We ran PET-MAD-S 1.6 (machine-learned potential) on LaScGa₂ (P4/mmm) (ε_[001] = -1%, uniaxial) (remark: without LO-TO splitting) and found that its highest optical phonon frequency at Γ is 187 cm-1. We ran DFT (PBEsol) on BaSrF2 (R-3m) (+3% biaxial strain in the (0001) plane, other dimensions held) (remark: without LO-TO splitting) and found that its highest optical phonon frequency at Γ is 269 cm-1. We ran PET-OMat-S (machine-learned potential) on Tl₂HSBr (P4mm) (using the Tl₂HSI cell parameters) (remark: without LO-TO splitting) and found that its highest optical phonon frequency at Γ is 2601 cm-1. When MgBeSn₂P₂As₂ (P1) is calculated with HSE06 hybrid DFT (remark: without LO-TO splitting), the highest optical phonon frequency at Γ is 532 cm-1. When Sn₂SSeTe₂ (Pm) is calculated with r²SCAN+D3(BJ) (remark: without LO-TO splitting), the highest optical phonon frequency at Γ is 268 cm-1. We ran DFT (PBEsol) on MgCd7O8 (P3m1) (remark: without LO-TO splitting) and found that its highest optical phonon frequency at Γ is 500 cm-1. When TlGa2AlAs4 (I-42m) is calculated with DFT (PBEsol) (remark: without LO-TO splitting), the highest optical phonon frequency at Γ is 365 cm-1. We ran r2SCAN meta-GGA on Ba3Ag2Cd2As4 (P-3m1) (remark: without LO-TO splitting) and found that its highest optical phonon frequency at Γ is 167 cm-1. We ran HSE06 hybrid DFT on RbBiIn2Cl6 (R3) (remark: without LO-TO splitting) and found that its highest optical phonon frequency at Γ is 246 cm-1. When rutile GeO₂ (applied [001]–[100] shear of +5.4%) is calculated with AM05 (remark: without LO-TO splitting), the highest optical phonon frequency at Γ is 812 cm-1. As measured, unstrained GeO2 (rutile-type, P42/mnm) has a highest zone-centre phonon of 873 cm⁻¹ (300 K, micro-Raman spectroscopy). When Pb4SnTe5 (R-3m) is calculated with DFT (PBEsol) (remark: without LO-TO splitting), the highest optical phonon frequency at Γ is 127 cm-1. When WGeSi (Cmmm) is calculated with PET-OMat-S (machine-learned potential) (remark: without LO-TO splitting), the highest optical phonon frequency at Γ is 378 cm-1. We ran WC on Zr₂TiAg (P4/mmm) (remark: without LO-TO splitting) and found that its highest optical phonon frequency at Γ is 252 cm-1. We ran r2SCAN meta-GGA on La2AsTe (R-3m) (+1% biaxial strain in the (11-20) plane, other dimensions held) (remark: without LO-TO splitting) and found that its highest optical phonon frequency at Γ is 165 cm-1. When SrCaAl (P4/nmm) (using the SrCaZn cell parameters) is calculated with PET-MAD-S 1.6 (machine-learned potential) (remark: without LO-TO splitting), the highest optical phonon frequency at Γ is 218 cm-1. When Y₂RuTe (R3̄m) is calculated with DFT (PBEsol) (remark: without LO-TO splitting), the highest optical phonon frequency at Γ is 187 cm-1. When Na₂CaHfTe₄ (P2/m) is calculated with HSE06 hybrid DFT (remark: without LO-TO splitting), the highest optical phonon frequency at Γ is 209 cm-1. We ran r2SCAN meta-GGA on Mg₃Zn₃S₂Te₃Se (Cm) (remark: without LO-TO splitting) and found that its highest optical phonon frequency at Γ is 330 cm-1. When Sc₂Co₃Ga (R3̄m) (ε_[11̄00] = -1%, uniaxial) is calculated with PET-OMat-S (machine-learned potential) (remark: without LO-TO splitting), the highest optical phonon frequency at Γ is 333 cm-1. We ran r2SCAN meta-GGA on SrPb₂SnO (P4/mmm) (remark: without LO-TO splitting) and found that its highest optical phonon frequency at Γ is 331 cm-1. When Hg2Zn3SSe4 (R3m) is calculated with PET-OMat-S (machine-learned potential) (remark: without LO-TO splitting), the highest optical phonon frequency at Γ is 295 cm-1. We ran BEEF-vdW on HfPtAu₂ (P4/mmm) (remark: without LO-TO splitting) and found that its highest optical phonon frequency at Γ is 131 cm-1. We ran PET-OMat-S (machine-learned potential) on Ti₂N (P3̄m1) (remark: without LO-TO splitting) and found that its highest optical phonon frequency at Γ is 544 cm-1. We ran r2SCAN meta-GGA on rhombohedral BiAlO₃ (R3c) (applied [11̄00]–[112̄0] shear of +2.25%) (remark: without LO-TO splitting) and found that its highest optical phonon frequency at Γ is 743 cm-1.